Computed values

Formula; Space group; Theory; Remark; Calculated band gap [eV]; observed
rhombohedral Cr2Se3; R-3; DFT-r2SCAN; -; 0.00; -
Mg3O5H4; P-3m1, no. 164; DFT-HSE06; -; 5.56; -
LaI4; P-1, no. 2; rev-vdW-DF2; -; 1.47; -
MnN; F-43m, no. 216; r2SCAN+rVV10; -; 0.00; -
K6SrBr8; Fm-3m; DFT-HSE06; -; 5.70; -
rhombohedral GeSe; -; DFT-HSE06; -; 0.65; GeSe (Pnma): band gap = 1.0 eV (single crystal, optical absorption)
Fe2MnB4; Immm, no. 71; r2SCAN+rVV10; -; 0.00; -
GaMn6DyGe5; P-6m2, no. 187; DFT-r2SCAN; 4f levels left out; 0.00; -
Al2Mg2Te2S3; P-3m1, no. 164; r2SCAN+rVV10; -; 2.60; -
In2Ag2GeS6; Cc, no. 9; DFT-HSE06; -; 2.07; optical gap = 1.96 eV (single crystal, 300 K, at fixed absorption level 300 cm-1, optical transmission)
ZnSr3As2O9; P-3m1, no. 164; DFT-HSE06; -; 1.03; -
LaVOTe2; C2/m; DFT-HSE06; -; 0.00; -
SrAgAs; P63/mmc; DFT-r2SCAN; -; 0.10; -
Cu2SrO2; I4_1/amd, no. 141; DFT-HSE06; -; 3.19; band gap = 3.2 eV (p-type)
BeHg2Te3; Cmc2_1, no. 36; DFT-HSE06; -; 1.16; -
LiKSe; P4/nmm, no. 129; DFT-HSE06; -; 3.62; -
YCr2B6; Immm; DFT-r2SCAN; -; 0.00; -
Sc2Ba2O5; Pbam, no. 55; DFT-HSE06; -; 4.17; -
In2GeTe4; I-4, no. 82; DFT-HSE06; -; 1.06; -
Al2LiTe3I; Cm, no. 8; G0W0 with spin-orbit coupling; -; 3.31; -
KSbO3; R-3; DFT-HSE06; -; 4.72; -
GdNaO2; I4_1/amd, no. 141; DFT-HSE06; -; 5.45; -
VCa3N3; Cmcm, no. 63; DFT-HSE06; -; 1.88; -
Co3FeZr2; R-3m, no. 166; revTPSS; -; 0.00; -